Calculated properties

Crystal  Symmetry  System  Method  Result  measured
Lu2Rh3Ge  R-3m  (12-32) surface  DFT-r2SCAN  work function Φ 3.84 eV  -
Pd3SmS4  #223  -  DFT-r2SCAN  E_form -1.07 eV/atom  -
wurtzite-derived TiZnN2  -  neutral nitrogen vacancy, at the N-rich extreme  r2SCANh  defect formation enthalpy ΔH_f 3.74 eV  -
Al3CuP2Se2  #115  -  a search for surface states (r2SCAN)  theoretical extent of unoccupied surface states into the band gap 0.00 eV; theoretical band gap narrowing due to occupied surface states 0.00 eV; theoretical energy range of the band gap covered by surface states 0.00 eV  -
thortveitite-type Co2P2O7  -  -  DFT-r2SCAN  maximum local magnetic moment 2.58 μB; net magnetization 0.00 T; FM stabilisation energy against the most favourable competing order -3.2 meV per magnetic atom  -
V8MgCa7O16  #12  -  DFT-r2SCAN  mean atomic volume 11.2 Å³/atom  -
SrO2  #139  -  DFT-r2SCAN  optical dielectric constant calculated with r2SCAN 3.10  -
skutterudite RhSb3  -  -  r2SCAN+rVV10  density ρ 7.77 g/cm³; E_compound − E_competing phases -53 meV per atom; cohesion energy 3.96 eV/atom; electronic DOS g(E_F) 0.00 per eV per atom  density 7.9 g/cm³ (skutterudite, 298 K, X-ray density)
InK3P2  #72  -  DFT-r2SCAN  optical dielectric constant calculated with r2SCAN 5.77  -
L12 Mg3In  Pm-3m  -  DFT-r2SCAN  bulk elastic modulus 45 GPa  -
RhErP (110)  #109  -  DFT-r2SCAN  work function Φ 3.94 eV  -
Ag2InBS4  I-4  -  G0W0 from r2SCAN (with r2SCAN's spin-orbit coupling added)  theoretical direct QP gap (G₀W₀+SOC) 2.42 eV; smallest vertical gap minus band gap by single-shot GW including spin-orbit effects 0.23 eV  -
Zr3Co4Ge4  Immm  (110) surface  DFT-r2SCAN  surface energy 2.04 J/m2  -
Ag3RbTe2  #12  -  HSE06+D3  theoretical band gap E_g 1.00 eV  -
SnPdHo (201)  #62  -  DFT-r2SCAN  work function Φ 3.69 eV  -
R-Nb2O5  -  -  DFT-r2SCAN  density ρ 4.50 g/cm³; E_compound − E_competing phases 8 meV per atom; cohesion energy 6.75 eV/atom  Nb2O5 (phase not stated): density 4.47 g/cm³, cohesive energy 6.85 eV per atom (atomization enthalpy at 298 K, from measured heats, thermochemical cycle)
Ga2Sr2O5  #61  -  DFT-r2SCAN  mean atomic volume 14.3 Å³/atom  -
Ta18PtGe11  C2  -  DFT-r2SCAN  net spin moment 0.00 μB per atom  -
Ir2NiF9  #150  -  DFT-r2SCAN  shear modulus μ 29 GPa; modulus of elasticity 70 GPa  -
Ti3Ge  #82  -  r2SCAN+rVV10  bulk elastic modulus 131 GPa  -
CdPdZr4 (001)  #123  -  DFT-r2SCAN  E_ads(H) from r2SCAN -0.893 eV  -
CdFeCl4  P-42c  -  r2SCAN+U+rVV10  mean atomic volume 26.9 Å³/atom  -
dolerophanite (Cu2O5S)  -  -  r2SCAN+U  E_form -1.19 eV/atom  formation enthalpy -917 kJ/mol, or -1.188 eV/atom (powder, 298.15 K, HCl solution calorimetry)
AlFeSr2O6  #123  -  DFT-r2SCAN  maximum local magnetic moment 2.69 μB; net magnetization 0.38 T; magnitude of the spin polarisation P at the Fermi energy 40 %; FM stabilisation energy against the most favourable competing order 9 meV per magnetic atom  -